Calculated properties

1. rhombohedral Au2CuSn3 in #167: DFT (PBEsol) lattice parameter along the a axis 7.432 Å, cell length c 15.98 Å, volumetric mass density 10.60 g cm⁻³, mean distance to the closest neighbouring atom 2.685 Å, minimum interatomic distance 2.600 Å
2. monoclinic WMo3S5Se3 in #8: PBE+D3(BJ) lattice parameter along the a axis 25.31 Å, unit-cell edge length b 3.198 Å, cell length c 5.535 Å
3. orthorhombic TiSnS4 in #74: DFT (PBEsol) lattice parameter along the a axis 6.844 Å, unit-cell edge length b 7.323 Å, cell length c 10.16 Å
4. monoclinic GeSi2N4 in #6, S substitutional on N (SN) (site 2 of 8), 1/16 substitution: DFT (PBEsol) lattice parameter along the a axis 7.794 Å, unit-cell edge length b 2.969 Å, cell length c 7.920 Å, doped-site bond distance d_avg, averaged over the 3 nearest neighbours 2.274 Å, volume change per atom 2.384 %
5. alpha-MoSi2 in #139: DFT (PBEsol) lattice parameter along the a axis 3.194 Å, cell length c 7.830 Å, volumetric mass density 6.325 g cm⁻³, mean distance to the closest neighbouring atom 2.590 Å, minimum interatomic distance 2.584 Å; vs lab value: a = 3.2, c = 7.85 Å (tetragonal), density 6.2 g/cm³ (pore-free)
6. orthorhombic BaTiO3, P substitutional on O (PO) (next to 2 Ti), 1/18 substitution: DFT (PBE) lattice parameter along the a axis 4.302 Å, unit-cell edge length b 5.884 Å, cell length c 5.897 Å, doped-site bond distance d_avg, averaged over the 2 nearest neighbours 2.400 Å, volume change per atom 9.713 %
7. rhombohedral CdHgSTe in #160, Se substitutional on Te (SeTe), 1/7 substitution: DFT (PBEsol) lattice parameter along the a axis 4.345 Å, cell length c 21.36 Å, doped-site bond distance d_avg, averaged over the 4 nearest neighbours 2.633 Å, volume change per atom -1.410 %
8. hexagonal RbMgBO3 in #194: DFT (r2SCAN) lattice parameter along the a axis 5.333 Å, cell length c 5.655 Å
9. Hf4C3N in R-3m: DFT (PBEsol) lattice parameter along the a axis 3.242 Å, cell length c 31.68 Å
10. orthorhombic Ge3Si3N8 in #44, Al substitutional on Si (AlSi) (6-fold site), 1/6 substitution: DFT (PBE) lattice parameter along the a axis 5.709 Å, unit-cell edge length b 5.719 Å, cell length c 8.079 Å, doped-site bond distance d_avg, averaged over the 6 nearest neighbours 1.997 Å, volume change per atom 1.144 %
11. tetragonal Fe5Rh4Co in #83, Pt substitutional on Fe (PtFe) (8-fold site), with 6.67% platinum: DFT (PBE) lattice parameter along the a axis 6.687 Å, cell length c 2.975 Å, doped-site bond distance d_avg, averaged over the 8 nearest neighbours 2.703 Å, volume change per atom 1.092 %
12. In2SeS, Sb substituting for Se in a sheet, 1 in 9: DFT (r2SCAN) lattice parameter along the a axis 3.955 Å, thickness t measured between outermost atomic centres 5.751 Å, doped-site bond distance d_avg, averaged over the 3 nearest neighbours 2.843 Å, change in the in-plane area per atom -0.223 %
13. LaNi2Ge2 in I4/mmm: DFT (PBEsol) lattice parameter along the a axis 4.163 Å, cell length c 9.743 Å; vs lab value: a = 4.186, c = 9.904 Å (ThCr2Si2-type body-centred tetragonal, 300 K, powder XRD)
14. alpha-WSi2, Ga substitutional on Si (GaSi), with 10% gallium: DFT (PBEsol) lattice parameter along the a axis 3.207 Å, cell length c 7.895 Å, doped-site bond distance d_avg, averaged over the 10 nearest neighbours 2.644 Å, volume change per atom 1.128 %
15. monoclinic YSc2AlN4 in #12: DFT (PBE) lattice parameter along the a axis 10.61 Å, unit-cell edge length b 3.198 Å, cell length c 5.588 Å, volumetric mass density 4.647 g cm⁻³, mean distance to the closest neighbouring atom 2.206 Å, conventional-cell β 99.45 °
16. Ge4Si in C2/m: DFT (PBEsol) lattice parameter along the a axis 13.21 Å, unit-cell edge length b 3.990 Å, cell length c 9.748 Å, volumetric mass density 4.739 g cm⁻³, mean distance to the closest neighbouring atom 2.417 Å, conventional-cell β 119.6 °
17. trigonal Ga4SeS3 in #156: PBE+D3(BJ) lattice parameter along the a axis 3.652 Å, cell length c 15.67 Å
18. tetragonal SrAl4 in #139, Ca substitutional on Sr (CaSr), 1/5 substitution: DFT (PBE) lattice parameter along the a axis 4.440 Å, cell length c 11.27 Å, doped-site bond distance d_avg, averaged over the 16 nearest neighbours 3.484 Å, volume change per atom -1.009 %
19. rhombohedral InGaPAs in #160: DFT (PBE) lattice parameter along the a axis 4.140 Å, cell length c 20.27 Å, volumetric mass density 4.807 g cm⁻³, mean distance to the closest neighbouring atom 2.461 Å, minimum interatomic distance 2.383 Å
20. SrPdZnSi2 in I-4m2: DFT (PBE) lattice parameter along the a axis 4.259 Å, cell length c 10.34 Å, volumetric mass density 5.587 g cm⁻³, mean distance to the closest neighbouring atom 2.632 Å, minimum interatomic distance 2.422 Å
21. rhombohedral Li2ZrTeO6 in #146, Mn substitutional on Li (MnLi) (site 2 of 2), 1/8 substitution: DFT (PBE) lattice parameter along the a axis 5.273 Å, cell length c 14.11 Å, doped-site bond distance d_avg, averaged over the 3 nearest neighbours 2.054 Å, volume change per atom 2.530 %
22. In3AlAs4 in Cm: DFT (PBE) lattice parameter along the a axis 7.436 Å, unit-cell edge length b 4.294 Å, cell length c 14.27 Å, volumetric mass density 4.967 g cm⁻³, mean distance to the closest neighbouring atom 2.600 Å, avg. distance from Al to its 4 NNs 2.555 Å
23. rhombohedral AlGaNP in #160, Si substitutional on P (SiP), 1/7 substitution: DFT (PBEsol) lattice parameter along the a axis 3.476 Å, cell length c 17.72 Å, doped-site bond distance d_avg, averaged over the 4 nearest neighbours 2.337 Å, volume change per atom 0.087 %
24. trigonal ZrSiC2 in #156, Sc substitutional on Zr (ScZr) (site 1 of 2), 1/8 substitution: DFT (PBE) lattice parameter along the a axis 3.331 Å, cell length c 11.15 Å, doped-site bond distance d_avg, averaged over the 4 nearest neighbours 2.173 Å, volume change per atom -0.497 %
25. orthorhombic Al3SbAs2 in #44: DFT (PBEsol) lattice parameter along the a axis 4.129 Å, unit-cell edge length b 12.39 Å, cell length c 5.840 Å
26. rhombohedral In2Ga2AlSb5 in #160: DFT (r2SCAN) lattice parameter along the a axis 4.465 Å, cell length c 54.77 Å
27. orthorhombic PdAuSn8 in #21: DFT (PBEsol) lattice parameter along the a axis 6.491 Å, unit-cell edge length b 11.57 Å, cell length c 6.424 Å, volumetric mass density 8.626 g cm⁻³, mean distance to the closest neighbouring atom 2.795 Å, minimum interatomic distance 2.787 Å
28. Ba2ZrPbO6 in I4/m, N substituting for O (4-fold site), 8.33% N: DFT (r2SCAN) lattice parameter along the a axis 5.998 Å, cell length c 8.582 Å, doped-site bond distance d_avg, averaged over the 2 nearest neighbours 2.189 Å, volume change per atom 1.188 %
29. TiNb3Mo2C3 in P3m1, N substituting for C (next to 3 Mo and 3 Nb), 8.33% N: DFT (r2SCAN) lattice parameter along the a axis 3.091 Å, cell length c 14.49 Å, doped-site bond distance d_avg, averaged over the 6 nearest neighbours 2.148 Å, volume change per atom -0.157 %
30. orthorhombic Mo2GeSi3 in #38: DFT (PBEsol) lattice parameter along the a axis 4.552 Å, unit-cell edge length b 4.555 Å, cell length c 7.914 Å
31. tetragonal LaAlSi in #109: DFT (r2SCAN) lattice parameter along the a axis 4.339 Å, cell length c 14.62 Å; vs lab value: a = 4.306, c = 14.664 Å (single crystal, 150 K, single-crystal X-ray diffraction)
32. cubic IrSn2 in #225: DFT (PBEsol) lattice parameter along the a axis 6.341 Å, volumetric mass density 11.19 g cm⁻³, mean distance to the closest neighbouring atom 2.746 Å, minimum interatomic distance 2.746 Å; vs lab value: a = 6.34 Å (fluorite, 298 K)